DFT results

[DFT-r2SCAN] NiAs-type BiPt, hydrogen at an interstitial site: H binding energy (one added atom) = -0.74 eV, volume change on inserting one H atom = 8.1 Å³, H-induced change in net cell magnetic moment (one atom added) = 0.00 μB
[DFT-r2SCAN] Ni7Ge (Fm-3m): lowest antisite pair formation energy = 0.36 eV
[DFT-HSE06] Zr3Ba2S8 (C2/m): calculated E_g = 1.8 eV
[DD-r2SCANH with spin-orbit coupling] Mg2Cd2Te3Se (C2): E_g^dir − E_g (DD-r2SCANH) = 0.00 eV
[DFT-HSE06] PtAsS (P213): calculated E_g = 0.0 eV
[the study of a defect in HSE06 (with r2SCAN's lattice and size correction)] GeSiS4 (I-4), Al on Si's site: HSE06 donor charge transition level below the conduction band minimum = 2.79 eV, HSE06 acceptor ionisation energy of the defect, measured from the top of the valence band = 0.88 eV, distance of the deepest charge transition level from the closer band edge, calculated with HSE06 = 0.88 eV
[DFT-r2SCAN] TbNi2Si2 (I4/mmm), (103) surface, no spin: WF = 4.1 eV
[revTPSS] Ga2Mg4Sr (Cmmm), nitrogen at an interstitial site: N-induced change in net cell magnetic moment (one atom added) = 0.00 μB
[DFT-r2SCAN] ScTe (P63/mmc): V/N = 25 A^3/atom [experiment: volume 24.71 Å³/atom (293 K, diffraction)]
[r2SCAN+rVV10] Sn3CdCu2S8 (R-3m): calculated E_g = 0.8 eV
[DFT-r2SCAN] Al16Ru7Zr6 (Fm-3m): calculated density = 6.03 g/cm3, ΔE vs. competing phases = 23 meV per atom, atomization energy per atom = 5.38 eV per atom, electronic density of states at the Fermi level N(E_F) = 0.53 per eV per atom
[evGW0] AlGeTe3 (P-31m): calculated E_g = 2.0 eV
[DFT-r2SCAN] D019 GaMn3 (P63/mmc), (0001) facet: WF = 4.3 eV
[RPBE] SnRhY (P-62m), (11-21) facet: *CO adsorption energy ΔE from RPBE = -1.55 eV
[DFT-r2SCAN] skutterudite Ge3Ir2S3: calculated density = 8.01 g/cm3, ΔE vs. competing phases = -104 meV per atom, atomization energy per atom = 4.93 eV per atom [experiment: IrGe1.5S1.5 (alloy, skutterudite-type): density 8.12 g/cm³ (298 K, X-ray diffraction)]
[DFT-r2SCAN] TaSc3N4 (Cmmm): calculated density = 7.01 g/cm3, ΔE vs. competing phases = 35 meV per atom, atomization energy per atom = 6.88 eV per atom, electronic density of states at the Fermi level N(E_F) = 0.21 per eV per atom
[DFT-r2SCAN] Ni3CoSi4 (Pm), single platinum impurity atom: E_sol(Pt_Ni) = -1.06 eV, Ni-site substitutional solution enthalpy of Pt at solute saturation = 0.03 eV, misfit volume of substitutional platinum on the nickel sublattice = 6.5 Å³
[DFT-r2SCAN] Zr16CuPb15O48 (P1): shear modulus μ = 60 GPa, Young's modulus = 153 GPa
[DFT-r2SCAN] GaMgAgSe3 (C2221): ΔH_f = -0.8 eV per atom
[DFT-r2SCAN] Ni4Co4Fe (I4/mmm), (3 0 1) facet: energy of oxygen adsorption with the regularized-restored SCAN (r²SCAN) functional = -0.466 eV
[DFT-r2SCAN] YZr4N5 (R-3m), (10-17) surface: WF = 2.3 eV
[DFT-HSE06] MgCs2Te2 (Ibam): calculated E_g = 3.0 eV
[r2SCAN+rVV10] Ta2Ba2O7 (Immm): calculated lowest direct bandgap = 2.99 eV
[r2SCAN+U] IrNiLa2O6 (P21/c): V/N = 12 A^3/atom